Simulation summary

PBEsol predicts that Mo1 Nb2 P5 Ta2 (P$\bar{6}$m2, #187) has a ρ(300 K) of 27.9 micro-ohm cm.
r2SCAN gives Ge1 Mo1 (P2$_1$3, #198) (remark: doubtful) a ρ(300 K) of 106.2 micro-ohm cm.
PBEsol gives NbTiMo4 (Cmmm) a ρ(300 K) of 6.2 micro-ohm cm.
r2SCAN gives Ni1 Y1 (Pm$\bar{3}$m, #221) (remark: doubtful: two programs disagree under PBEsol) a ρ(300 K) of 10.0 micro-ohm cm.
PBEsol predicts that AuRh3 (P-6m2) has a ρ(300 K) of 19.3 micro-ohm cm.
In experiments on Nb3Sb (Pm-3n), the resistivity is 72 μΩ cm (single crystal, 300 K, four-probe ac). PBEsol predicts that Cr3Si-type Nb$_3$Sb has a ρ(300 K) of 57.6 micro-ohm cm.
PBEsol predicts that WNi2Al (P4/mmm) has a ρ(300 K) of 17.8 micro-ohm cm.
r2SCAN predicts that Ga5 La1 Ru1 (P4/mmm, #123) has a ρ(300 K) of 28.7 micro-ohm cm.
r2SCAN gives Ni1 Si4 Ti1 (P4/mmm, #123) a ρ(300 K) of 15.9 micro-ohm cm.
PBEsol predicts that Be5 Zr1 (P6/mmm, #191) has a ρ(300 K) of 31.3 micro-ohm cm.
PBEsol gives Nb1 Ta2 W3 (Cmmm, #65) a ρ(300 K) of 6.5 micro-ohm cm.
PBEsol predicts that C2 P2 Ti3 V1 (P3m1, #156) has a ρ(300 K) of 53.7 micro-ohm cm.
PBEsol gives Pd1 Y1 Zn1 (Cmcm, #63) a ρ(300 K) of 18.3 micro-ohm cm.
r2SCAN predicts that Lu1 S3 Sc2 (P$\bar{3}$m1, #164) (remark: doubtful) has a ρ(300 K) of 37.3 micro-ohm cm.
PBEsol gives Mo1 Si2 W1 (P$\bar{6}$m2, #187) a ρ(300 K) of 15.6 micro-ohm cm.
PBEsol gives C1 N2 Nb2 V1 (Amm2, #38) (in the unit cell of TaNb$_2$CN$_2$) a ρ(300 K) of 33.9 micro-ohm cm.